{"formula": "Be₂CaAs₂", "sg": "P3̄m1", "case": "uniaxially strained by -2% along [0001]", "xc": "r2SCAN", "volume [Å³/atom]": 17.5}
{"formula": "CsCl-type LaHg", "sg": "Pm-3m", "xc": "PBEsol", "density of states within about 0.2 eV of the Fermi level [states/eV per atom]": 1.371, "mean Fermi velocity [10⁵ m/s]": 3.557, "Drude plasma energy (mean over directions) [eV]": 4.904, "resistivity times mean free path, ρλ (mean over directions) [10⁻¹⁶ Ω m²]": 10.04}
{"formula": "Heusler InNi₂Mg", "case": "+0.75% biaxial strain parallel to (001)", "xc": "r2SCAN", "density of states at the Fermi level [states/eV per atom]": 0.595, "mean Fermi velocity [10⁵ m/s]": 5.916}
{"formula": "Co2Ni2GeSi3", "sg": "Pm", "case": "-4.5% biaxial strain in the (100) plane", "xc": "rSCAN", "computed band gap [eV]": 0.00}
{"formula": "GaB₂Al₃Sb₆", "sg": "P31m", "xc": "PBEsol", "volume [Å³/atom]": 25.0}
{"formula": "TaSbO₅", "sg": "P2/m", "xc": "HSE06@PBE", "computed band gap [eV]": 2.15}
{"formula": "B1 ZnO", "case": "uniaxially strained by -1% along [110]", "xc": "PBEsol", "volume [Å³/atom]": 9.7, "expt.": "unstrained ZnO (P63mc): volume = 11.90 Å³/atom (298 K, diffraction)"}
{"formula": "face-centered cubic Ru", "xc": "MACE-MPA-0 (machine-learned potential)", "bulk modulus [GPa]": 322, "expt.": "Ru (P63/mmc): bulk modulus = 320.8 GPa (300 K)"}
{"formula": "alpha-Ga2O3", "sg": "R-3c", "case": "at 3 GPa", "xc": "PET-MAD-S 1.6 (machine-learned potential)", "volume [Å³/atom]": 9.5, "expt.": "Ga2O3 (C2/m) at ambient pressure: volume = 10.44 Å³/atom (273 K, diffraction)"}
{"formula": "Zr₂SrBaO₆", "sg": "Pmm2", "xc": "PBEsol", "shear modulus (Hill average) [GPa]": 82.35, "Young's modulus (Hill average) [GPa]": 209.8, "Poisson's ratio (Hill average)": 0.274, "longitudinal speed of sound in a polycrystal [km/s]": 6.750, "transverse speed of sound in a polycrystal [km/s]": 3.766}
{"formula": "cinnabar (HgS)", "sg": "P3221", "case": "-2.25% biaxial strain in the (10-10) plane", "xc": "PBE+D3(BJ)", "volume [Å³/atom]": 23.2, "expt.": "unstrained HgS (P3221): volume = 23.55 Å³/atom (diffraction)"}
{"formula": "TiHfSr₂O₆", "sg": "Fm3̄m", "xc": "r2SCAN", "energy relative to the Amm2 structure [meV/atom]": -9.50}